First-principles data

* YPb2BiO6 (C2/m): r2SCAN+rVV10 hole conductivity effective mass (directional harmonic mean) 1.424 m0
* BaHgSe2 (Amm2), +2% uniaxial strain along [100], other dimensions held: PBEsol calculated minimum direct energy gap 1.179 eV [measured: unstrained BaHgSe2 (Pmc21): band gap 1.56 eV (optical diffuse reflectance spectroscopy)]
* CdPbF6 (R-3), +3% biaxial strain in the (0001) plane, other dimensions held: PET-MAD-S 1.6 (machine-learned potential) lowest q = 0 optical phonon frequency ν_opt (minus sign if imaginary) 85.02 cm⁻¹
* Ca2Mg2AsS2Cl (Imm2): PET-MAD-S 1.6 (machine-learned potential) ΔH_f -1.78 eV/atom
* BaAg5 (F-43m): HSE06 average volume per atom 22.6 Å³/atom [measured: BaAg5 (P6/mmm): volume 22.42 Å³/atom (diffraction)]
* LaF2I (R-3m): HSE06+D3 average volume per atom 22.4 Å³/atom
* BaMg4O5 (C2/m): LDA calculated minimum direct energy gap 2.937 eV
* ordered Ta0.25Nb0.75B (Cm): HISS average DOS within approximately ±0.2 eV of the Fermi level 0.201 states/eV per atom